MACE-MPA-0 (machine-learned potential) predicts that Zr4ZnSnC2 (zirconium zinc tin carbide) in P-6m2 (remark: without LO-TO splitting) has a maximum zone-center phonon frequency (no LO-TO splitting) of 453 1/cm.
HSE06 gives LaInO3 (lanthanum indium oxide) in P63/mmc (remark: without LO-TO splitting) a maximum zone-center phonon frequency (no LO-TO splitting) of 641 1/cm.
SevenNet-l3i5 (machine-learned potential) predicts that ordered HfTa1.5Nb0.5C3 in P-3m1 (remark: without LO-TO splitting) has a maximum zone-center phonon frequency (no LO-TO splitting) of 686 1/cm.
PET-OMat-S (machine-learned potential) gives Si3Ni2 in I4/mmm (remark: without LO-TO splitting) a maximum zone-center phonon frequency (no LO-TO splitting) of 468 1/cm.
PET-MAD-S 1.6 (machine-learned potential) predicts that stannite-type Cu2HgSnTe4 (ε_biax = +1.5% in the (001) plane) (remark: without LO-TO splitting) has a maximum zone-center phonon frequency (no LO-TO splitting) of 180 1/cm.
HSE06 gives Nb3B4 (niobium boride) in Immm (applied [010]–[001] shear of +4.5%) (remark: without LO-TO splitting) a maximum zone-center phonon frequency (no LO-TO splitting) of 771 1/cm.
PBEsol gives intermetallic Cu3Sn in P63/mmc (ε_biax = +1% in the (0001) plane) (remark: without LO-TO splitting) a maximum zone-center phonon frequency (no LO-TO splitting) of 230 1/cm.
vdW-DF-cx predicts that Ca2PtGaN (calcium platinum gallium nitride) in P4/mmm (remark: without LO-TO splitting) has a maximum zone-center phonon frequency (no LO-TO splitting) of 719 1/cm.
MACE-MPA-0+D3(BJ) (machine-learned potential) predicts that Ag2ZnSnS3Te in Cm (remark: without LO-TO splitting) has a maximum zone-center phonon frequency (no LO-TO splitting) of 305 1/cm.
PBEsol predicts that LiTl in Pm-3m (remark: without LO-TO splitting) has a maximum zone-center phonon frequency (no LO-TO splitting) of 260 1/cm.
HSE12s gives intermetallic HfFeGa5 in P4/mmm ([100] axis strained uniaxially by -3.6%) (remark: without LO-TO splitting) a maximum zone-center phonon frequency (no LO-TO splitting) of 335 1/cm.
SevenNet-0 (machine-learned potential) predicts that RbLiPdF6 in P312 (remark: without LO-TO splitting) has a maximum zone-center phonon frequency (no LO-TO splitting) of 584 1/cm.
EAM (force field) predicts that D022 TaNi3 in I4/mmm (+2.4% biaxial strain in the (100) plane) (remark: without LO-TO splitting) has a maximum zone-center phonon frequency (no LO-TO splitting) of 280 1/cm.
HSE06 predicts that NaBaTa2O6 (sodium barium tantalum oxide) in P4/mmm (remark: without LO-TO splitting) has a maximum zone-center phonon frequency (no LO-TO splitting) of 770 1/cm.
GFN1-xTB (tight binding) predicts that Ga7NAs6 in I-4m2 (remark: without LO-TO splitting) has a maximum zone-center phonon frequency (no LO-TO splitting) of 349 1/cm.
PET-MAD-S 1.6 (machine-learned potential) gives CaAg2Ge2 in I4/mmm (-2% uniaxial strain along [110]) (remark: without LO-TO splitting) a maximum zone-center phonon frequency (no LO-TO splitting) of 263 1/cm.
PET-OMat-S (machine-learned potential) gives LaGe2NbO8 in I-4m2 (remark: without LO-TO splitting) a maximum zone-center phonon frequency (no LO-TO splitting) of 827 1/cm.
HSE06 gives ordered Al0.6Ga0.4P0.2As0.8 in Imm2 (at a pressure of 1 GPa) (remark: without LO-TO splitting) a maximum zone-center phonon frequency (no LO-TO splitting) of 434 1/cm.
HSE06 predicts that intermetallic CuPdAg4 in Pmmm (remark: without LO-TO splitting) has a maximum zone-center phonon frequency (no LO-TO splitting) of 177 1/cm.
HSE06 predicts that Cu2ZnSnS4 (copper zinc tin sulfide) in I-4 (remark: without LO-TO splitting) has a maximum zone-center phonon frequency (no LO-TO splitting) of 354 1/cm. In the lab, Cu2ZnSnS4 (I-4) shows a highest zone-centre phonon of 352 cm⁻¹ (single crystal, polarised Raman scattering).
LDA gives cubic ZrO2 in Fm-3m (remark: without LO-TO splitting) a maximum zone-center phonon frequency (no LO-TO splitting) of 581 1/cm. When ZrO2 (monoclinic, P21/c) is measured, the highest zone-centre phonon is 753 cm⁻¹ (powder, Raman spectroscopy).
HSE06 gives LaFe2Ge2 in I4/mmm (remark: without LO-TO splitting) a maximum zone-center phonon frequency (no LO-TO splitting) of 337 1/cm.
PBEsol predicts that ZrNbFe2 in P4/mmm (remark: without LO-TO splitting) has a maximum zone-center phonon frequency (no LO-TO splitting) of 269 1/cm.
PBEsol gives ordered Ge0.25Si0.75 in I-42d (remark: without LO-TO splitting) a maximum zone-center phonon frequency (no LO-TO splitting) of 493 1/cm. In the lab, Ge0.25Si0.75 (diamond-type random alloy, Fd-3m) shows a highest zone-centre phonon of 502 cm⁻¹ (film, 300 K, Raman scattering).